Simulation summary

LiIn (Pm3̄m, No. 221), lattice fixed to that of LiAg | DFT (PBE) | calculated E_gap: 0.00 eV
rock salt BaO | GW (G0W0 from PBE) | calculated E_gap: 3.06 eV; vs experiment: band gap 3.98 eV (NaCl structure, 2 K, direct, at X)
marcasite-type FeSe₂, 2 GPa | HSE06 hybrid DFT | calculated E_gap: 1.51 eV; vs experiment: FeSe2 (Pnnm) at ambient pressure: band gap 0.9 eV
zinc blende ZnSe | GW (G0W0 from PBEsol) | calculated E_gap: 2.33 eV; vs experiment: band gap 2.7 eV (zincblende, 298 K)
CaSi₂ (I4/mmm, No. 139) | PBE+D3(BJ) | calculated E_gap: 0.00 eV; vs experiment: CaSi2 (3-layer polytype, R-3m): band gap 0 eV (metallic, no gap)
GaAlN2 (R3m), +0.8% biaxial strain in the (0001) plane | rev-vdW-DF2 | calculated E_gap: 2.56 eV
KYO2 (R-3m) | PBE0 | calculated E_gap: 6.38 eV
cubic CdSe (F4̄3m, No. 216) | HSE06 hybrid DFT | calculated E_gap: 1.23 eV; vs experiment: band gap 1.7 eV (zincblende, 300 K)
cubic CsSrCl3 (Pm-3m) | HSE06@PBE | calculated E_gap: 6.33 eV
ScAlGaN₃ (P3m1, No. 156) | DFT (PBEsol) | calculated E_gap: 1.31 eV
lime (CaO) | GW (G0W0 from LDA) | calculated E_gap: 6.10 eV; vs experiment: band gap 6.9 eV (direct, from optical data)
cubic BaCl2 (Fm-3m) | PBE0@PBE | calculated E_gap: 7.72 eV